{"compound": "Hf4Zr2C5N", "space_group": "Pm", "method": "r²SCAN", "remark": "doubtful: it includes the strain energy of another functional's geometry", "formation energy [eV/atom]": -1.32}
{"compound": "MoRu2IrO8", "space_group": "Pm", "method": "LDA", "remark": "doubtful: it includes the strain energy of another functional's geometry", "formation energy [eV/atom]": -1.54}
{"compound": "MnP-type palladium monosilicide", "space_group": "Pnma", "method": "WC", "formation energy [eV/atom]": -0.58, "experimental value": "formation enthalpy -57.7 kJ/mol (298 K)"}
{"compound": "Fe2Ni2AuCu", "space_group": "Pm", "method": "AM05", "remark": "doubtful: it includes the strain energy of another functional's geometry", "formation energy [eV/atom]": 0.11}
{"compound": "BaSrAl7Ga", "space_group": "Cm", "method": "r²SCAN", "remark": "doubtful: it includes the strain energy of another functional's geometry", "formation energy [eV/atom]": -0.31}
{"compound": "Ga6P3Sb2As", "space_group": "C2", "method": "GGA-PBE", "formation energy [eV/atom]": -0.27}
{"compound": "zinc-blende ZnS", "method": "LDA", "remark": "doubtful: it includes the strain energy of another functional's geometry", "formation energy [eV/atom]": -0.90, "experimental value": "formation enthalpy -206 kJ/mol (zincblende, 298.15 K)"}
{"compound": "karrooite (magnesium dititanate)", "method": "GGA-PBEsol", "remark": "doubtful: it includes the strain energy of another functional's geometry", "formation energy [eV/atom]": -3.04, "experimental value": "formation enthalpy -2509 kJ/mol (298 K, NIST-JANAF thermochemical tables)"}
{"compound": "ZnGeCSe", "space_group": "R3m", "method": "PET-OMAD-S (machine-learned potential)", "formation energy [eV/atom]": 0.19}
{"compound": "HfZr2TiN4", "space_group": "Cmmm", "method": "r²SCAN", "remark": "doubtful: it includes the strain energy of another functional's geometry", "formation energy [eV/atom]": -1.95}
{"compound": "In2AlAs3", "space_group": "I-4m2", "method": "GGA-PBEsol", "remark": "doubtful: it includes the strain energy of another functional's geometry", "formation energy [eV/atom]": -0.25}
{"compound": "MgBe5B4O12", "space_group": "P2/m", "method": "MACE-MPA-0 (machine-learned potential)", "formation energy [eV/atom]": -2.49}
{"compound": "NiCu", "space_group": "C2/m", "method": "LDA", "formation energy [eV/atom]": 0.02}
{"compound": "La7RuPdTe2", "space_group": "Cm", "method": "GGA-PBE", "remark": "doubtful: it includes the strain energy of another functional's geometry", "formation energy [eV/atom]": -0.71}
{"compound": "NiBr2", "space_group": "R-3m", "method": "PET-OMat-S+D3(BJ) (machine-learned potential)", "formation energy [eV/atom]": -0.64, "experimental value": "formation enthalpy -212.1 kJ/mol (298.15 K)"}
{"compound": "Cu2GaAlO4", "space_group": "Pnnm", "method": "r²SCAN", "remark": "doubtful: it includes the strain energy of another functional's geometry", "formation energy [eV/atom]": -1.92}
{"compound": "ScInO3", "space_group": "R3c", "method": "vdW-DF-cx", "remark": "doubtful: it includes the strain energy of another functional's geometry", "formation energy [eV/atom]": -2.70}
{"compound": "SnGe5C6", "space_group": "Cm", "method": "PET-OMAD-S (machine-learned potential)", "formation energy [eV/atom]": 0.47}
{"compound": "Ti3Co3Si2Ge", "space_group": "P-6", "method": "GGA-PBE", "formation energy [eV/atom]": -0.73}
{"compound": "Hf5Zr2N7", "space_group": "Immm", "method": "GGA-PBEsol", "remark": "doubtful: it includes the strain energy of another functional's geometry", "formation energy [eV/atom]": -2.18}
{"compound": "In2BrI", "space_group": "Amm2", "method": "r²SCAN+rVV10", "remark": "doubtful: it includes the strain energy of another functional's geometry", "formation energy [eV/atom]": -0.79}
{"compound": "HfZrP2Cl2", "space_group": "Pm", "system": "freestanding sheet, layer number N = 1", "method": "LDA", "remark": "doubtful: it includes the strain energy of another functional's geometry", "formation energy [eV/atom]": -1.17}
{"compound": "CuNiAl", "space_group": "I4mm", "method": "GGA-PBEsol", "remark": "doubtful: it includes the strain energy of another functional's geometry", "formation energy [eV/atom]": -0.35}
{"compound": "Pt3Se5S", "space_group": "R3", "method": "PBE+D3(BJ)", "formation energy [eV/atom]": -0.38}